formula  space group  system  method  remark  result  lab value
C18H16N2O4  P-1  -3% biaxial strain in the (100) plane  DFT-r2SCAN  doubtful  electron band mass 2.03 mₑ  -
Sc3Au2Zn  P4/mmm  -  SevenNet-l3i5 (machine-learned potential)  -  C44 34.45 GPa; ν (Hill average) 0.379; polycrystalline longitudinal elastic wave velocity vl 3.886 km s⁻¹; vt (polycrystal) 1.713 km s⁻¹; Debye temperature ΘD from the average sound velocity 213.2 K  -
W2VCo2Si4  P3m1  -  PET-OMat-S (machine-learned potential)  -  ΔEf -0.05 eV/atom  -
NaInSnTe4  I-4  -  DFT-r2SCAN  -  electron band mass 0.48 mₑ  -
NaTlHg2Sb2  P-3m1  -  vdW-DF2  -  ΔEf -0.04 eV/atom  -
Sr2IrPtGa4  Amm2  -  revTPSS  doubtful: it includes the strain energy of another functional's geometry  ΔEf -0.62 eV/atom  -
CaSb4  P21/c  -  DFT-PBEsol  -  lattice parameter along the a axis 5.831 angstrom; b 6.364 angstrom; cell length c 9.516 angstrom; mass per unit volume 5.014 g/cm3; mean NN distance 2.883 angstrom; cell angle beta (conventional cell) 98.63 °  -
Ba2Au3Al4As  P-4m2  -  r2SCAN+SOC  -  average volume per atom 22.6 Å³ per atom  -
Zr2IrNi  Amm2  -  DFT-PBEsol  -  ΔEf -0.68 eV/atom  -
In5GaP3Sb3  P3m1  -  PET-MAD-S 1.6 (machine-learned potential)  without LO-TO splitting  highest optical phonon frequency at Γ 338 cm⁻¹  -
Fe5Ga2Si  I4/mmm  biaxial ε∥ = -0.75%, (001) plane  PBEsol+DMFT  -  largest long-lived d-shell local moment in the paramagnetic state 2.098 μ_B; maximum instantaneous local moment of a d shell 2.447 μ_B  -
SrBa2YTe4  P2/m  -  AM05  doubtful: it includes the strain energy of another functional's geometry  ΔEf -1.62 eV/atom  -
C8H6O4S2W  P-1  at 2 GPa  r2SCAN+rVV10  -  electron band mass 2.88 mₑ  -
BeHg3S4  P-43m  biaxial ε∥ = +1.2%, (001) plane  DFT-r2SCAN  -  electron band mass 0.11 mₑ  -
rock-salt indium nitride  Fm-3m  -  DFT-PBEsol  -  average volume per atom 12.5 Å³ per atom  InN (P63mc): volume = 15.39 Å³/atom (diffraction)
Ru6In5Sn  Cmmm  -  DFT-r2SCAN  -  mass per unit volume 10.91 g/cm3; mean NN distance 2.755 angstrom; lattice parameter along the a axis 4.532 angstrom; b 13.60 angstrom; cell length c 6.414 angstrom; avg. 1NN shell distance (In site) 2.878 angstrom  -